Computed values

Mg6GeO8 (Fm-3m), P = 12 GPa
functional: PBEsol+D3(BJ)
theoretical band gap: 4.79 eV

K3Na3SbAs2H3 (R3)
functional: SOGGA
theoretical band gap: 0.65 eV

LaRh2Si2C (I4/mmm)
functional: r2SCAN+SOC
theoretical band gap: 0.00 eV

Nb3Co2Cu (P-3m1), +1% uniaxial strain parallel to [11-20]
functional: HISS
theoretical band gap: 0.00 eV

CoIr7 (Fm-3m)
functional: PBEsol+SOC
theoretical band gap: 0.00 eV

Fe2Pd4CuPt (Cmmm)
functional: optB86b-vdW
theoretical band gap: 0.00 eV

TiO2 (titanium dioxide) (R3m), cell parameters taken from MoO2
functional: HSE06+D3(BJ)
theoretical band gap: 2.27 eV
expt.: unstrained TiO2 (phase not stated): band gap = 3.0 eV (bulk)

CaTiNbIr2 (I-4m2)
functional: r2SCAN
theoretical band gap: 0.00 eV

Ti2S (P63/mmc), cell parameters taken from Ti2Se
functional: PBEsol
theoretical band gap: 0.00 eV
expt.: unstrained Ti2S (Pnnm): band gap = 0 eV (metallic, no gap)

InGaAlSb3 (Cc)
functional: HSE06
theoretical band gap: 1.05 eV

CaGaN (P4/nmm)
functional: HSE12s
theoretical band gap: 0.00 eV

ordered Mg0.5Cd0.5Cl (C2/m)
functional: r2SCAN
remark: doubtful: it relaxed to a cell whose proportions differ from the given one's by over 8%
theoretical band gap: 0.34 eV

MgYZn2In (F222)
functional: HSE06
theoretical band gap: 0.00 eV

MnFeNiGa (F-43m)
functional: PBEsol
theoretical band gap: 0.00 eV

HfSeH2 (Pmn21), +2% [100] uniaxial strain, lateral dimensions fixed
functional: PBEsol
theoretical band gap: 0.00 eV

FeNi5 (P2/m)
functional: r2SCAN+rVV10
theoretical band gap: 0.00 eV

chalcopyrite silver indium sulfide (I-42d)
functional: HSE06
theoretical band gap: 1.52 eV
expt.: band gap = 1.9 eV (chalcopyrite, 298 K, low-temperature form)

HfTaAl2 (Cmmm)
functional: WC
theoretical band gap: 0.00 eV

CoSn2 (cobalt distannide) (I4/mcm), +2.4% [100] uniaxial strain, lateral dimensions fixed
functional: PBEsol
theoretical band gap: 0.00 eV

HfCrSi2C4 (P3m1), cell parameters taken from HfMoSi2C4
functional: PBEsol
theoretical band gap: 0.00 eV

Y2ZrC3 (C2/m)
functional: PBEsol
theoretical band gap: 0.00 eV

Ti2Ru3Sb2 (R3m)
functional: HSE06
theoretical band gap: 1.09 eV

BiSI (bismuth sulfoiodide) (C2/m)
functional: HSE06+D3(BJ)
theoretical band gap: 2.12 eV
expt.: BiSI (Pnma): band gap = 1.63 eV (band-edge photoluminescence peak at room temperature)

D019 WCo3, -1% uniaxial strain parallel to [0001]
functional: HSE06
theoretical band gap: 0.00 eV

Cr6AlGe (Pm-3), cell parameters taken from Mo6AlGe
functional: LDA
theoretical band gap: 0.00 eV

MgS (magnesium sulfide) (Pmmn)
functional: r2SCAN
theoretical band gap: 4.02 eV

Sn2BO3Br (P321), cell parameters taken from Pb2BO3Br
functional: DSH
theoretical band gap: 4.28 eV

Hf3Ru2Co (P4/mmm)
functional: SOGGA
theoretical band gap: 0.00 eV

CaMg2N2 (calcium magnesium nitride) (P-3m1), -0.75% uniaxial strain parallel to [0001]
functional: HSE06
theoretical band gap: 3.31 eV
expt.: unstrained CaMg2N2 (P-3m1): band gap = 3.25 eV (powder, optical reflectance)

RuBiSe (P21/c)
functional: HSE06
theoretical band gap: 0.95 eV

SrMgSe2 (R-3m), (0001) biaxial strain, ε = +1.5%
functional: LDA
theoretical band gap: 2.06 eV

Cd2HgZn3S6 (P3m1), (10-10) biaxial strain, ε = -1%
functional: HSEsol+SOC
theoretical band gap: 1.76 eV